Crystal; Space group; System; measured; Theory; Remark; Result
rhombohedral ZnSnTe2; R-3m, rhombohedral; -; -; PBEsol; -; min. optical phonon freq. at Γ (imag. as negative) 60.35 cm^-1
monoclinic RuTaO4; P21/c, monoclinic; +2.4% strain applied along the [001] axis; -; PBEsol; -; net spin moment 0.09 Bohr magnetons per atom
ordered W0.75Mo0.25S2; -; nanosheet, +1% in-plane uniaxial strain perpendicular to the shortest lattice vector; -; Stillinger-Weber (force field); -; "strain energy 1.014 meV atom⁻¹; in-plane uniaxial stress (+ tensile, − compressive) 1.148 N/m"
trigonal selenium; -; at 6 GPa; Se (P3121) at ambient pressure: volume 26.10 Å³/atom (diffraction); LDA; -; cell volume per atom 20.9 Å^3/atom
tetragonal indium; I41/amd, tetragonal; -; -; PBE; -; "density of electronic states g(E) within roughly 0.2 eV on either side of the Fermi level 0.568 states/eV per atom; ⟨vF⟩ 12.42 10⁵ m/s"
GaAl2N3; Pm; +0.5% uniaxial strain along [010]; GaAl2N3 (alloy, P63mc): band gap 4.87 eV (film, optical transmittance and reflectance); HSE06@PBE; -; calculated direct gap Eg,dir 4.317 eV
Ga4Al4P3As5; Pm; -; -; PBEsol; -; electron effective mass m* 0.15 m0
α-Ga2O3; R-3c; +2.4% biaxial strain in the (0001) plane; unstrained Ga2O3 (α (corundum), R-3c): smallest direct gap 5.3 eV; vdW-DF; -; calculated direct gap Eg,dir 2.675 eV
wurtzite aluminum arsenide; P63mc, hexagonal; +3% biaxial strain parallel to (0001); -; PBE+D3(BJ); -; min. optical phonon freq. at Γ (imag. as negative) 68.52 cm^-1
triclinic VMn2Cs3O6; P-1, triclinic; -; -; PBE+U; -; largest local spin magnetic moment μ_spin 3.820 Bohr magnetons
trigonal MoTaS2Se2; P3m1, trigonal; -; -; optB88-vdW; -; density of electronic states g(E) within roughly 0.4 eV on either side of the Fermi level 0.353 states/eV per atom
rhombohedral MoW5NbTa; R3m, rhombohedral; -; -; optB86b-vdW; doubtful: it includes the strain energy of another functional's geometry; ΔHf -0.07 eV per atom